Computed values

Task: estimate the PW91 result for Nb2Mo2W2IrPt (P1) (2 + 2 superlattice).
Answer: density of electronic states g(E) within roughly 0.4 eV on either side of the Fermi level 1.039 states/eV per atom

Task: estimate the DFT-PBEsol result for hexagonal V$_{4}$C$_{2}$AsP (P$\bar{6}$m2) (1 + 1 superlattice).
Answer: density of electronic states g(E) within roughly 0.4 eV on either side of the Fermi level 0.515 states/eV per atom

Q: What does PBE+D3(BJ) give for W2ReMoSe8 (P-6m2) (2 + 2 superlattice)?
A: The density of electronic states g(E) within roughly 0.4 eV on either side of the Fermi level is 0.257 states/eV per atom, the spin polarization around the Fermi energy is 12.07 % and the maximum atom-resolved spin moment is 0.275 μ_B.

Q: What does MS2 give for monoclinic Ta$_{2}$Ti$_{2}$Si$_{3}$Ge (Pm)?
A: The density of electronic states g(E) within roughly 0.4 eV on either side of the Fermi level is 0.583 states/eV per atom.

Task: estimate the DFT (LDA) result for tetragonal InMnNiCu (P4/nmm) (1 + 1 superlattice).
Answer: density of electronic states g(E) within roughly 0.4 eV on either side of the Fermi level 0.570 states/eV per atom, spin polarization around the Fermi energy -28.14 % and maximum atom-resolved spin moment 3.371 μ_B

Q: What does DFT-PBE give for tetragonal PbSn (P4/mmm) (3 + 3 superlattice) (remark: doubtful)?
A: The density of electronic states g(E) within roughly 0.4 eV on either side of the Fermi level is 0.534 states/eV per atom.

Q: What does WC give for trigonal ZrHf$_{2}$CN$_{2}$ (P3m1)?
A: The density of electronic states g(E) within roughly 0.4 eV on either side of the Fermi level is 0.267 states/eV per atom.

Q: What does DFT (r2SCAN) give for monoclinic NiPtSiGe (Pm) (1 + 1 superlattice)?
A: The density of electronic states g(E) within roughly 0.4 eV on either side of the Fermi level is 0.266 states/eV per atom.

Q: What does DFT-PBE give for Mn6AgZnCN (P4mm) (1 + 1 superlattice)?
A: The density of electronic states g(E) within roughly 0.4 eV on either side of the Fermi level is 0.824 states/eV per atom, the spin polarization around the Fermi energy is -11.60 % and the maximum atom-resolved spin moment is 3.029 μ_B.

Task: estimate the DFT-PBE result for orthorhombic Ni$_{2}$PdPt$_{3}$Co$_{2}$ (Pmm2).
Answer: density of electronic states g(E) within roughly 0.4 eV on either side of the Fermi level 1.382 states/eV per atom, spin polarization around the Fermi energy -58.80 % and maximum atom-resolved spin moment 1.946 μ_B

Q: What does WC give for orthorhombic NiCoFeMn (Pmmn) (1 + 1 superlattice)?
A: The density of electronic states g(E) within roughly 0.4 eV on either side of the Fermi level is 1.244 states/eV per atom, the spin polarization around the Fermi energy is -13.70 % and the maximum atom-resolved spin moment is 2.669 μ_B.

Task: estimate the DFT-PBE result for cubic MgAg$_{2}$Sc (Fm$\bar{3}$m).
Answer: density of electronic states g(E) within roughly 0.4 eV on either side of the Fermi level 0.644 states/eV per atom

Q: What does RPBE give for orthorhombic Pb$_{4}$Pd (Ccce)?
A: The density of electronic states g(E) within roughly 0.4 eV on either side of the Fermi level is 0.494 states/eV per atom.

Q: What does revPBE give for L12 FeNi$_{3}$?
A: The density of electronic states g(E) within roughly 0.4 eV on either side of the Fermi level is 0.820 states/eV per atom, the spin polarization around the Fermi energy is -59.55 % and the maximum atom-resolved spin moment is 2.890 μ_B.
Experiment gives it an ordered moment of 2.75 μB (for Fe, neutron diffraction).

Task: estimate the DFT-PBE result for orthorhombic InNi$_{2}$Sb (Pmn2$_{1}$).
Answer: density of electronic states g(E) within roughly 0.4 eV on either side of the Fermi level 0.394 states/eV per atom

Q: What does PBE+D3 give for Ga3AsSb2 (P3m1) (remark: doubtful)?
A: The density of electronic states g(E) within roughly 0.4 eV on either side of the Fermi level is 0.053 states/eV per atom.

Task: estimate the TPSS result for VCrS4 (I-4) (1 + 1 superlattice) (remark: doubtful: the average over energy may be far from the value at the Fermi level itself, and can even change the other way).
Answer: density of electronic states g(E) within roughly 0.4 eV on either side of the Fermi level 0.368 states/eV per atom and spin polarization around the Fermi energy 97.24 %

Q: What does DFT-PBEsol give for Hf2Zr2CN3 (Cm) (4 + 4 superlattice)?
A: The density of electronic states g(E) within roughly 0.4 eV on either side of the Fermi level is 0.271 states/eV per atom.

Task: estimate the DFT (LDA) result for rhombohedral Mo$_{2}$As$_{2}$O (R$\bar{3}$m).
Answer: density of electronic states g(E) within roughly 0.4 eV on either side of the Fermi level 0.684 states/eV per atom

Q: What does DFT-PBE give for trigonal GaIn$_{2}$As$_{2}$Sb (P3m1)?
A: The density of electronic states g(E) within roughly 0.4 eV on either side of the Fermi level is 0.075 states/eV per atom.

Task: estimate the WC result for tetragonal PtNiPdFe (P4/mmm) (2 + 2 superlattice).
Answer: density of electronic states g(E) within roughly 0.4 eV on either side of the Fermi level 0.959 states/eV per atom, spin polarization around the Fermi energy -55.00 % and maximum atom-resolved spin moment 3.215 μ_B

Q: What does DFT (LDA) give for tetragonal Sn$_{3}$Ge (P$\bar{4}$m2)?
A: The density of electronic states g(E) within roughly 0.4 eV on either side of the Fermi level is 0.095 states/eV per atom.

Task: estimate the r2SCAN+rVV10 result for HfSn3Se4S4 (Cm) (2 + 2 superlattice) (remark: doubtful).
Answer: density of electronic states g(E) within roughly 0.4 eV on either side of the Fermi level 0.084 states/eV per atom

Q: What does DFT (r2SCAN) give for hexagonal WHfN$_{2}$ (P$\bar{6}$m2)?
A: The density of electronic states g(E) within roughly 0.4 eV on either side of the Fermi level is 0.306 states/eV per atom.

Q: What does DFT-PBE give for Mo4NiPtAg2 (Pmm2) (1 + 1 superlattice)?
A: The density of electronic states g(E) within roughly 0.4 eV on either side of the Fermi level is 0.765 states/eV per atom.

Task: estimate the TPSS result for orthorhombic Pd$_{2}$GeSi (Pmc2$_{1}$).
Answer: density of electronic states g(E) within roughly 0.4 eV on either side of the Fermi level 0.275 states/eV per atom

Q: What does WC give for tetragonal Ba$_{2}$Sb (I4/mmm)?
A: The density of electronic states g(E) within roughly 0.4 eV on either side of the Fermi level is 0.688 states/eV per atom.

Task: estimate the DFT-PBE result for KLaBi (Imm2).
Answer: density of electronic states g(E) within roughly 0.4 eV on either side of the Fermi level 0.646 states/eV per atom

Q: What does DFT-PBEsol give for orthorhombic SnAlNi$_{2}$Cu$_{3}$Ag (Pmm2) (2 + 2 superlattice)?
A: The density of electronic states g(E) within roughly 0.4 eV on either side of the Fermi level is 0.452 states/eV per atom.

Q: What does DFT-PBE give for PtPdGe2 (Pmc21)?
A: The density of electronic states g(E) within roughly 0.4 eV on either side of the Fermi level is 0.288 states/eV per atom.

Q: What does DFT-PBEsol give for tetragonal NiCoGe$_{4}$ (P4/mmm)?
A: The density of electronic states g(E) within roughly 0.4 eV on either side of the Fermi level is 0.337 states/eV per atom.

Task: estimate the DFT-PBE result for tetragonal WNb (P4/mmm) (3 + 3 superlattice).
Answer: density of electronic states g(E) within roughly 0.4 eV on either side of the Fermi level 0.666 states/eV per atom